First-principles data

## trigonal GaInAg$_{2}$S$_{4}$ [P$\bar{3}$m1]
DFT (LDA) results
calculated smallest direct gap: 0.721 eV

## bismite (bismuth(III) oxide), under uniaxial strain of -2% in the [100] direction
DFT-PBEsol results
calculated smallest direct gap: 2.340 eV
experiment: unstrained Bi2O3 (β, tetragonal, P-421c): band gap 2.58 eV

## tetragonal HfPbN$_{2}$ [P4/nmm]
HLE17 results
calculated smallest direct gap: 1.232 eV

## beta-tin(II) sulfide, +3% (001) biaxial strain
HSE12s results
calculated smallest direct gap: 1.212 eV
experiment: unstrained SnS (Pnma): smallest direct gap 1.23 eV (20 K, photoreflectance)

## rhombohedral ScY$_{3}$O$_{6}$ [R3], under uniaxial strain of -0.8% in the [0001] direction
revM11 results
calculated smallest direct gap: 11.55 eV

## monoclinic ordered In$_{0.5}$Al$_{0.5}$N [C2/m]
DFT-PBEsol results
calculated smallest direct gap: 1.951 eV
experiment: In0.5Al0.5N (alloy, wurtzite, P63mc): optical gap 2.56 eV (film, sputtered on sapphire, degenerate n-type 10^20-10^21 cm-3, Burstein-Moss shifted)

## monoclinic KrF$_{3}$ [P2$_{1}$/c], at p = 0.5 GPa
GW (G0W0 from PBEsol) results
calculated smallest direct gap: 6.321 eV

## orthorhombic ordered SnS$_{0.2}$Te$_{0.8}$ [Imm2], -1.5% (100) biaxial strain
DFT-HSE06 results
calculated smallest direct gap: 0.255 eV

## triclinic AlGaCaSe$_{2}$TeS [P1]
DFT-HSE06 results
calculated smallest direct gap: 2.977 eV

## rhombohedral Pb$_{3}$CdSe$_{2}$Te$_{2}$ [R3m]
DFT-r2SCAN results
calculated smallest direct gap: 1.006 eV

## Hg3Zn4Te7 [Cm]
M05-2X results
calculated smallest direct gap: 3.491 eV

## C7H12Cl6N6O6 [C2], at 3 GPa
TASK results
calculated smallest direct gap: 4.736 eV

## hexagonal CdNaCO$_{3}$F [P$\bar{6}$m2]
HSE06@PBE results
calculated smallest direct gap: 4.016 eV

## rhombohedral C$_{4}$Cl$_{3}$CoO$_{4}$Ge [R3], at p = 0.5 GPa
rev-vdW-DF2 results
calculated smallest direct gap: 2.976 eV

## triclinic C$_{8}$H$_{6}$N$_{2}$O$_{2}$S$_{4}$ [P$\bar{1}$]
HSE06+D3(BJ) results
calculated smallest direct gap: 1.904 eV
hole mass (harmonic mean over directions): 0.766 m_e

## CaGe2O5 [P-1], at 12 GPa
rev-vdW-DF2 results
calculated smallest direct gap: 3.434 eV

## monoclinic GeH$_{3}$BCl$_{5}$NSi [P2$_{1}$/m]
HSE12 results
calculated smallest direct gap: 7.046 eV

## orthorhombic ordered Ba$_{0.75}$Sr$_{0.25}$O [Cmmm]
DFT-r2SCAN results
calculated smallest direct gap: 2.438 eV

## Zn2Ge2Sb3P [C2]
r2SCAN-L results
calculated smallest direct gap: 0.313 eV

## monoclinic C$_{6}$H$_{8}$N$_{2}$O$_{2}$ [P2$_{1}$/c], +1.2% (001) biaxial strain
RS-DDH results
calculated smallest direct gap: 4.579 eV

## monoclinic AlGaInTe$_{3}$ [Cm]
rev-vdW-DF2 results
calculated smallest direct gap: 1.057 eV

## tetragonal zirconium orthosilicate [I4$_{1}$/amd]
DFT-HSE06 results
calculated smallest direct gap: 6.811 eV
shear modulus (Hill average): 107.9 GPa
Young's modulus (Hill average): 279.7 GPa
elastic constant C11: 420.2 GPa
elastic constant C12: 66.32 GPa
elastic constant C13: 155.9 GPa
experiment: shear modulus 109.3 GPa (single crystal, 295 K, Voigt-Reuss-Hill average of measured adiabatic elastic constants), Young's modulus 165 GPa (zircon, ceramic, 298 K), C11 424.3 GPa (zircon, single crystal, 298 K, nonmetamict), C12 70.3 GPa (ultrasonic pulse superposition and phase comparison), C13 149.5 GPa (zircon, single crystal, set iii of three)

## trigonal GaLaN$_{2}$ [P3$_{1}$21]
DFT-r2SCAN results
calculated smallest direct gap: 3.256 eV

## Au2GeSe3 [Cmc21], +1.5% biaxial strain in the (100) plane, other dimensions held
mBJ results
calculated smallest direct gap: 1.469 eV